Formula & Space group & Case & Functional & Calculated band gap [eV] & expt. \\
\hline
ordered Cd0.75Zn0.25Se & Cm, monoclinic & (010)-plane biaxial strain: -1% & GLLB-SC & 1.6 & - \\
Zr3Si5C8 & P3m1, trigonal & uniaxially strained by +2% along [0001] & HSE06 hybrid DFT & 1.4 & - \\
Y-Pd-Zn-Sn compound Y2PdZnSn4 & P4/mmm, tetragonal & - & DFT-LDA & 0.0 & - \\
Ta2Zr4CN5 & P3m1 & - & DFT (PBE) & 0.0 & - \\
barium manganese antimonide BaMn2Sb2 & I4/mmm, tetragonal & - & r2SCAN meta-GGA & 0.3 & band gap = 0.41 eV (tetragonal ThCr2Si2-type, four-probe electrical resistivity) \\
rubidium sodium lithium oxide RbNaLi2O2 & Pmn2_1, orthorhombic & uniaxially strained by +1.2% along [001] & PBE0@PBE & 3.8 & - \\
vanadium tin sulfide VSn2S6 & P-3m1, trigonal & - & rev-vdW-DF2 & 0.0 & - \\
TiSi2O6 & C2, monoclinic & - & HSEsol & 6.1 & - \\